Computed values

When V2Zr2S7Se (Cm) is calculated with r²SCAN, the calculated bandgap is 0.00 eV.
We ran r2SCAN+rVV10 on r-BN (R3m) (under 3 GPa pressure) and found that its relative change in volume ΔV/V_0 is -6.031 %.
When Pt2ZrSSe5 (P3m1) is calculated with r2SCAN+rVV10, the ΔE_f is -0.82 eV per atom.
When VGe2 (P6222) (+3.6% biaxial strain in the (11-20) plane) is calculated with GGA-PBEsol, the calculated bandgap is 0.00 eV.
We ran GGA-PBEsol on L21 GaNi2Fe (two-up, two-down spin sequence) (remark: doubtful) and found that its net magnetic moment μ is 0.00 μB per atom. In the lab, GaNi2Fe (orthorhombic martensite) shows a saturation moment per atom of 0.792 μB (5 K).
We ran PET-OMat-S (machine-learned potential) on MoTaY2CSi2 (Cm) and found that its ΔE_f is -0.65 eV per atom.
We ran rev-vdW-DF2 on CH3Cl (P21/c) and found that its cell volume per atom is 12.7 A^3/atom.
When BeSiSb2 (Amm2) is calculated with PET-OMat-S (machine-learned potential), the K_0 is 56 GPa.
We ran HSE on Sn3Au3AgIn2 (P3m1) (strained +4.5% in shear between [11-20] and [0001]) and found that its calculated bandgap is 0.00 eV.
We ran HSE on Ca2Cu2ZnO2S2 (I4/mmm) and found that its calculated min. direct gap is 2.476 eV.
When BiOsCa2O6 (R-3) is calculated with r²SCAN, the largest local spin magnetic moment μ_spin is 2.134 μ_B and the median photon energy hν for optical transitions is 5.187 eV.
We ran PET-OMAD-S (machine-learned potential) on V2Mo2C3 (R3m) and found that its lowest ω_opt(Γ) (< 0 if imaginary) is 97.46 cm-1.
When C6H18BGaO (P21/c) is calculated with rVV10 (remark: doubtful), the reciprocal of the direction-averaged inverse hole effective mass is 3.990 m₀.
When ZrMo3 (Fm-3m) is calculated with PET-OMat-S (machine-learned potential), the ΔE_f is 0.00 eV per atom.
When SnS2 (P21/c) is calculated with r2SCAN+rVV10, the cell volume per atom is 29.7 A^3/atom.
When 21H-SiC (under biaxial strain of +2% in the (0001) plane, other dimensions fixed) is calculated with r2SCAN+D3(BJ), the electron effective mass is 0.46 m₀. Experiment gives unstrained SiC (phase not stated) an electron mass of 0.6 m_e (mean value).
When C4H9N7 (P2_1/m) is calculated with r2SCAN+rVV10 (remark: doubtful), the reciprocal of the direction-averaged inverse hole effective mass is 7.563 m₀.
When Ge4STe3 (R3m) is calculated with r²SCAN, the calculated min. direct gap is 0.375 eV.
When AlCo2Nd2 (Immm) (under 10 GPa pressure) is calculated with GGA-PBEsol, the unit-cell edge length a is 4.112 Å, the b-axis lattice constant is 5.293 Å, the lattice parameter c is 7.476 Å, the density is 8.845 g/cm^3, the average distance from each atom to its closest neighbor is 2.525 Å and the shortest Co nearest-neighbour distance is 2.447 Å.
We ran r²SCAN on Zn7Hf (Fm-3m) and found that its Voigt-Reuss-Hill Poisson ratio ν_VRH is 0.358, its aggregate compressional wave velocity V_P is 3.950 km s⁻¹, its aggregate shear-wave velocity V_S is 1.856 km s⁻¹ and its θ_D from elastic constants is 248.5 K.
We ran HSE06+D3 on C26H12F2N2O4 (P21/c) and found that its b-axis lattice constant is 8.530 Å, its density is 1.584 g/cm^3, its average distance from each atom to its closest neighbor is 1.195 Å, its ∠(a, c) of the conventional cell is 99.28 deg, its shortest H nearest-neighbour distance is 1.081 Å and its longest H–neighbour distance in the first coordination sphere is 1.083 Å. In the lab, it shows a = 16.538, b = 8.393, c = 7.205 Å (single crystal, 295 K, single-crystal X-ray diffraction, on the paper's own axes).
When AlMn3V2 (Cmmm) is calculated with GGA-PBEsol (remark: doubtful), the net magnetic moment μ is 0.31 μB per atom.
When MnRh2Ni6 (C2/m) is calculated with GGA-PBEsol, the unit-cell edge length a is 10.73 Å, the b-axis lattice constant is 3.530 Å, the lattice parameter c is 5.656 Å, the density is 10.02 g/cm^3, the average distance from each atom to its closest neighbor is 2.471 Å and the ∠(a, c) of the conventional cell is 108.6 deg.
We ran MACE-MPA-0 (machine-learned potential) on Co2Ir3Mo (C2/m) and found that its cell volume per atom is 13.5 A^3/atom.